DFT results

compound & space group & case & method & remark & result & observed \\
\hline
W$_4$BC & P2/c & - & DFT-r2SCAN & - & mean atomic volume 12.8 Å3/atom & - \\
Cs$_4$MoS$_4$ & P-43m & with the lattice vectors of Rb$_4$MoS$_4$ & DFT-PBEsol & - & lowest zone-center optical phonon frequency (negative if imaginary) 24.17 1/cm & - \\
V3Zn2 & I4/mmm & +1.5% uniaxial strain along [110] & BLYP & - & D(E) averaged from about 0.2 eV below to about 0.2 eV above E$_F$ 0.813 states/eV per atom & - \\
TaW$_4$Cr$_4$ & I4/mmm & +1% isotropic strain within the (001) plane & DFT-PBEsol & - & mean atomic volume 14.2 Å3/atom & - \\
InMnVBr$_6$ & P312 & - & DFT-r2SCAN & - & mean atomic volume 28.9 Å3/atom & - \\
Ti4Fe2IrRh & P4/mmm & - & DFT-PBEsol & - & D(E) averaged from about 0.2 eV below to about 0.2 eV above E$_F$ 0.779 states/eV per atom; spin polarization near E$_F$ 43.52 %; highest spin moment of any atom 1.105 μ_B & - \\
V$_2$C & P-3m1 & - & MN15-L & doubtful & mean Fermi speed 2.439 10⁵ m/s & - \\
ordered Hf$_{0.5}$Ti$_{0.5}$In$_2$Al$_3$ & I-42m & - & DFT-HSE06 & - & mean atomic volume 19.8 Å3/atom & - \\
ordered Sn$_{0.5}$Si$_{0.5}$P & I-42d & - & DFT-PBEsol & doubtful: the cell is unstable against strain in DFT & elastic stiffness constant C$_{11}$ 111.9 GPa; elastic stiffness constant C$_{12}$ 72.24 GPa; elastic stiffness constant C$_{13}$ 40.70 GPa; elastic stiffness constant C$_{33}$ 49.33 GPa; elastic stiffness constant C$_{44}$ 23.71 GPa & - \\
Yb$_2$O$_2$S & P-3m1 & pressure: 12 GPa & DFT-r2SCAN & 4f levels left out & calculated smallest valence-to-conduction band gap at the same k-point 3.845 eV & - \\
RbHg2ScTe4 & I222 & - & DFT-r2SCAN & - & average electron effective mass 0.59 m_e & - \\
Al2SSeTe & P1 & P1 order with 62% unlike pairs & DFT-PBEsol & doubtful: it relaxed to a cell whose proportions differ from the given one's by over 8% & bulk modulus B 29 GPa & - \\
LaAu2Sn & R-3m & - & DFT-PBEsol & - & D(E) averaged from about 0.4 eV below to about 0.4 eV above E$_F$ 0.408 states/eV per atom & - \\
CrNi$_2$Ga & P4/mmm & - & DFT (LDA) & - & D(E) averaged from about 0.2 eV below to about 0.2 eV above E$_F$ 0.772 states/eV per atom; mean Fermi speed 2.807 10⁵ m/s; spin polarization near E$_F$ 15.95 %; G$_H$ 78.88 GPa; isotropic Young's modulus in the Voigt–Reuss–Hill (VRH) scheme 209.3 GPa; elastic stiffness constant C$_{11}$ 260.0 GPa & - \\
AlN & R3m & - & r2SCANh & - & calculated smallest valence-to-conduction band gap at the same k-point 5.622 eV & AlN (F-43m): smallest direct gap 5.93 eV (film, spectroscopic ellipsometry) \\
ScPd$_4$ZnGa$_2$ & P4/mmm & P4/mmm atomic arrangement with 100% mixed pairs & DFT-r2SCAN & - & mean atomic volume 15.1 Å3/atom & - \\
antifluorite Rb2O & Fm-3m & - & optB88-vdW & - & mean atomic volume 26.0 Å3/atom & volume 25.52 Å³/atom (diffraction) \\
Zr$_2$AlO & P6$_3$/mmc & - & DFT-HSE06 & - & bulk modulus B 153 GPa & - \\
WZr$_3$S$_4$Se$_2$Te$_2$ & P3m1 & - & PET-OMat-S (machine-learned potential) & doubtful: it includes the strain energy of another functional's geometry & E$_f$ -0.92 eV/atom & - \\
VCu$_7$ & Fm-3m & - & optB86b-vdW & - & D(E) averaged from about 0.2 eV below to about 0.2 eV above E$_F$ 0.623 states/eV per atom; spin polarization near E$_F$ 21.96 %; highest spin moment of any atom 2.092 μ_B & - \\
Al$_6$N$_3$P$_2$As & Pmm2 & pressure: 4 GPa & SevenNet-l3i5 (machine-learned potential) & - & mean atomic volume 12.2 Å3/atom & - \\
BiAsS$_3$ & R3m & - & DFT (LDA) & - & m$_h$* (harmonic average over directions) 0.873 m_e & - \\
Tl$_2$Se$_5$ & C2/m & - & OFR2 & - & calculated band gap 0.40 eV & - \\
MgZn3Se4 & P-4m2 & - & BLYP & - & calculated band gap 1.40 eV & - \\